Ru₂PSb (space group Pmn2₁, no. 31), (100) facet, 9.4 Å thick layer by PBEsol → work function Φ 4.80 eV
HfTiCN (space group R3m, no. 160) by PBE → calculated bandgap 0.00 eV
wurtzite indium phosphide, (112̄0) facet, 6.2 Å thick layer by r2SCAN → specific surface energy 0.70 J/m2 [expt.: InP (F-43m): surface energy = 0.86 J/m² ((110) face, fracture surface energy)]
MoSi2-type PdTi₂ (space group I4/mmm, no. 139), (110) facet, 8.8 Å thick layer by PBE → mean density of states in a window of roughly ±0.2 eV centred on E_F 1.399 states/eV per atom
ZnMgO₂ (space group Cm, no. 8) by PBE → minimum interatomic distance 1.980 Å
Hf2CN (space group R-3m), neutral Hf vacancy (next to 6 C), 32-atom cell by PBEsol → mean density of states in a window of roughly ±0.4 eV centred on E_F 0.186 states/eV per atom
NiTiSi₂ (space group Pmn2₁, no. 31), (100) facet, 7.6 Å thick layer by PBEsol → specific surface energy 1.63 J/m2
RbCsCl₂ (space group P4/mmm, no. 123) by PBEsol → average volume per atom 31.8 A^3/atom
HfSSe, V_Hf× (next to 4 S and 2 Se) in a sheet, relative to the pure elements, supercell of 27 atoms by PBEsol (remark: doubtful) → energy of formation 6.64 eV
GeSi₂N₄ (space group P2₁/m, no. 11), (001) facet, 13.6 Å thick layer by PBEsol+D3 → E_vac − E_VBM 7.15 eV
NiRuGe₂ (space group P2₁, no. 4), (100) facet, 4.8 Å thick layer by PBEsol → calculated bandgap 0.00 eV
SnZrBa₂O₆ (space group P4/mmm, no. 123), Sc_Ba, 1-in-6 replacement by r2SCAN (remark: doubtful: it includes the strain energy of another functional's geometry) → ΔE_sub 2.28 eV
AlSc₇N₈ (space group Cmmm, no. 65), Al_Sc× (site 3 of 3), relative to the pure elements, supercell of 32 atoms by LDA → energy of formation 2.24 eV
orthorhombic NiGe (space group Pnma), (001) surface, 11.5 Å film by PBEsol → specific surface energy 1.69 J/m2
Ni₅Co₄Fe₂Mn (space group Pmmm, no. 47) by r2SCAN (remark: doubtful: it includes the strain energy of another functional's geometry) → ΔE_f -0.07 eV/atom
Fe2Ni3 (space group C2/m) by EAM (force field) → G_H 80.16 GPa, polycrystalline Young's modulus (Hill) 208.7 GPa, Poisson's ratio from the Hill-averaged bulk and shear moduli 0.302, longitudinal acoustic velocity (polycrystalline average) 5.601 km/s, v_t (polycrystal) 2.984 km/s, Debye temperature Θ_D from the average sound velocity 451.6 K
AlIn₃N₄ (space group R3m, no. 160) by optB88-vdW → calculated gap between the highest occupied and lowest unoccupied levels 0.166 eV
In₄Se₃S, freestanding sheet by PBEsol (remark: doubtful: it includes the strain energy of another functional's geometry) → ΔE_f -0.48 eV/atom
PbSnSTe (space group R3m) by LDA (remark: without LO-TO splitting) → highest optical phonon frequency at Γ 167 1/cm
In2GaAl2As5 (space group R3m) by PBEsol (remark: without LO-TO splitting) → highest optical phonon frequency at Γ 365 1/cm
NiCo₃Si₈ (space group I4/mmm, no. 139), V_Co× (site 2 of 2), 24-atom simulation cell by LDA → mean density of states in a window of roughly ±0.4 eV centred on E_F 0.258 states/eV per atom
Zr2Fe (space group I4/mcm) by PBEsol → average volume per atom 18.0 A^3/atom [expt.: volume = 19.01 Å³/atom (diffraction)]
zirconium ditelluride (ZrTe₂) (space group P3̄m1, no. 164), freestanding sheet, 2-layer stack by PBEsol → work function Φ 4.95 eV
NiLaBN (space group P4/nmm, no. 129), (100) facet, 3.8 Å thick layer by PBEsol → work function Φ 2.26 eV